{"compound": "rhombohedral ordered MgGe₀.₅Si₀.₅O₃", "space_group": "R3, No. 146", "system": "biaxially strained by -2% in the (0001) plane", "method": "GGA-PBEsol", "volume [Å^3/atom]": 9.0}
{"compound": "RbAu5", "space_group": "P6/mmm", "method": "PET-OMat-S (machine-learned potential)", "heat of formation [eV per atom]": -0.21}
{"compound": "corundum-type Ga₂O₃", "system": "biaxially strained by +3% in the (0001) plane", "method": "DFT-LDA", "computed VBM–CBM gap [eV]": 2.11, "experiment": "unstrained Ga2O3 (α, corundum, R-3c): band gap 5.1 eV"}
{"compound": "diaspore (HAlO2)", "space_group": "Pnma", "method": "GGA-PBEsol", "computed VBM–CBM gap [eV]": 5.92}
{"compound": "HfSnZr₂Te₈", "system": "free-standing 2D crystal", "method": "r²SCAN", "remark": "doubtful: it includes the strain energy of another functional's geometry", "heat of formation [eV per atom]": -0.76}
{"compound": "wurtzite CdSe", "system": "uniaxial strain ε = -1.5% along [112̄0]", "method": "GGA-PBE", "volume [Å^3/atom]": 29.9, "experiment": "unstrained CdSe (P63mc): volume 28.05 Å³/atom (diffraction)"}
{"compound": "hexagonal Na₂ZnTaO₄", "space_group": "P6̄m2, No. 187", "method": "SevenNet-l3i5 (machine-learned potential)", "Hill shear modulus [GPa]": 15.04, "Young's modulus (Voigt–Reuss–Hill average) [GPa]": 41.80, "single-crystal elastic constant C11 [GPa]": 138.7, "single-crystal elastic constant C12 [GPa]": 126.6, "single-crystal elastic constant C13 [GPa]": 29.45, "single-crystal elastic constant C33 [GPa]": 52.55}
{"compound": "monoclinic Ru₂Co₄NiPt", "space_group": "P2/m, No. 10", "system": "biaxially strained by +3% in the (010) plane", "method": "GGA-PBE", "lattice parameter a [angstrom]": 4.596, "lattice parameter b [angstrom]": 2.560, "lattice parameter c [angstrom]": 8.912, "mass density [g cm⁻³]": 11.10, "avg. NN distance rNN [angstrom]": 2.560, "shortest Pt–neighbor distance in the first coordination shell [angstrom]": 2.560}
{"compound": "BaSrHf2O6", "space_group": "P4/mmm", "system": "-1.6% biaxial strain in the (110) plane", "method": "GGA-PBEsol", "lattice parameter a [angstrom]": 4.115, "lattice parameter c [angstrom]": 8.117, "mass density [g cm⁻³]": 8.193, "avg. NN distance rNN [angstrom]": 2.202, "shortest O–neighbor distance in the first coordination shell [angstrom]": 2.005, "longest O–neighbour distance in the first coordination sphere [angstrom]": 2.058}
{"compound": "rhombohedral ordered CdSe₀.₅Te₀.₅", "space_group": "R3m, No. 160", "system": "biaxially strained by -2.4% in the (0001) plane", "method": "HSEsol", "computed VBM–CBM gap [eV]": 0.79}
{"compound": "monoclinic Hf₄CN₃", "space_group": "C2/m, No. 12", "system": "biaxially strained by -3% in the (001) plane", "method": "GGA-PBE", "DOS within ~0.2 eV of EF [states/eV per atom]": 0.243, "half-trace of the in-plane stress tensor (compression negative) [GPa]": -18.74}
{"compound": "tetragonal La₂NiSiO₆", "space_group": "P4/mmm, No. 123", "method": "MACE-MPA-0 (machine-learned potential)", "remark": "not the ground state", "volume [Å^3/atom]": 11.4}
{"compound": "hexagonal GaAs", "space_group": "P6₃/mmc, No. 194", "method": "GGA-PBEsol", "mass density [g cm⁻³]": 6.329, "avg. NN distance rNN [angstrom]": 2.669, "lattice parameter a [angstrom]": 3.702, "lattice parameter c [angstrom]": 6.395, "min. NN distance for Ga [angstrom]": 2.669, "experiment": "GaAs (cubic, F-43m): density 5.32 g/cm³ (298 K)"}
{"compound": "monoclinic ordered PtIrGe₀.₅Si₁.₅", "space_group": "Pm, No. 6", "method": "GGA-PBEsol", "volume [Å^3/atom]": 14.8}
{"compound": "trigonal MnZnO₂", "space_group": "P3m1, No. 156", "system": "biaxially strained by +3% in the (0001) plane", "method": "rSCAN", "magnetization M [μ_B/atom]": 1.25}
{"compound": "alpha-cristobalite-like CO₂", "method": "PW91", "volume [Å^3/atom]": 7.8, "experiment": "CO2 (Pa-3): volume 14.82 Å³/atom (150 K, diffraction)"}
{"compound": "Mn6ZnGaC2", "space_group": "P4/mmm", "method": "MACE-MPA-0 (machine-learned potential)", "K0 [GPa]": 157}
{"compound": "TiMoSe₃Te", "system": "free-standing 2D crystal", "method": "GGA-PBEsol", "DOS within ~0.2 eV of EF [states/eV per atom]": 0.584}
{"compound": "monoclinic ordered Ga₀.₅Al₀.₅Sb", "space_group": "Cm, No. 8", "system": "uniaxial strain ε = +1.5% along [010]", "method": "GGA-PBE", "volume [Å^3/atom]": 30.2}
{"compound": "tetragonal LaBiAl₂O₆", "space_group": "P4/nbm, No. 125", "method": "PBE+D3(BJ)", "average electron effective mass [m₀]": 0.59}
{"compound": "orthorhombic Mo₂CoCu", "space_group": "Pmm2, No. 25", "system": "at a pressure of 8 GPa", "method": "RPBE", "volume [Å^3/atom]": 13.1}
{"compound": "demicheleite-(Cl) (BiSCl)", "space_group": "Pnma", "system": "-0.5% biaxial strain in the (001) plane", "method": "SevenNet-0+D3(BJ) (machine-learned potential)", "volume [Å^3/atom]": 25.2, "experiment": "unstrained BiSCl (Pnma): volume 25.33 Å³/atom (diffraction)"}
{"compound": "monoclinic Ti₂PdNiSi₄", "space_group": "Pm, No. 6", "method": "PET-OMat-S (machine-learned potential)", "Hill shear modulus [GPa]": 46.50, "Young's modulus (Voigt–Reuss–Hill average) [GPa]": 125.8, "polycrystalline Poisson's ratio ν (Hill average)": 0.353, "polycrystalline longitudinal sound velocity [km/s]": 6.146, "isotropic aggregate VS [km/s]": 2.928, "ΘD (elastic) [K]": 404.2}
{"compound": "Hg2Mg2S3Se", "space_group": "P3m1", "method": "GGA-PBE", "volume [Å^3/atom]": 25.9}
{"compound": "rock-salt BaO", "space_group": "Fm3̄m, No. 225", "system": "at a pressure of 1 GPa", "method": "PET-MAD-S 1.6+D3(BJ) (machine-learned potential)", "remark": "without LO-TO splitting", "maximum zone-center phonon frequency (no LO-TO splitting) [cm-1]": 130, "experiment": "BaO (Fm-3m) at ambient pressure: highest zone-centre phonon 146 cm⁻¹ (infrared TO mode)"}
{"compound": "trigonal NiAgCu₂", "space_group": "P3̄m1, No. 164", "method": "DFT-LDA", "DOS within ~0.2 eV of EF [states/eV per atom]": 0.510, "Fermi-surface average of vF [10⁵ m/s]": 5.553, "spin polarization near EF [%]": -8.39}
{"compound": "orthorhombic ordered Zr₀.₅Ti₀.₅Si₂", "space_group": "F222, No. 22", "method": "revPBE", "DOS within ~0.2 eV of EF [states/eV per atom]": 0.357}
{"compound": "Ti2AlN", "space_group": "P63/mmc", "system": "-0.8% biaxial strain in the (0001) plane", "method": "SevenNet-0 (machine-learned potential)", "strain energy [meV per atom]": 1.195, "half-trace of the in-plane stress tensor (compression negative) [GPa]": -1.811}
{"compound": "monoclinic NaCuH₂O₂", "space_group": "C2, No. 5", "method": "DFT-LDA", "volume [Å^3/atom]": 8.5}
{"compound": "cubic Ca₄GeBr₄", "space_group": "P4̄3m, No. 215", "method": "PET-OMat-S (machine-learned potential)", "K0 [GPa]": 26}
{"compound": "orthorhombic Nb₂CuAl", "space_group": "Pmmm, No. 47", "system": "biaxially strained by +2% in the (001) plane", "method": "WC", "DOS within ~0.2 eV of EF [states/eV per atom]": 0.687, "Fermi-surface average of vF [10⁵ m/s]": 3.705, "half-trace of the in-plane stress tensor (compression negative) [GPa]": 4.308}
{"compound": "chalcopyrite ZnSiAs₂", "system": "biaxially strained by -3% in the (001) plane", "method": "GGA-PBEsol", "remark": "without LO-TO splitting", "maximum zone-center phonon frequency (no LO-TO splitting) [cm-1]": 407}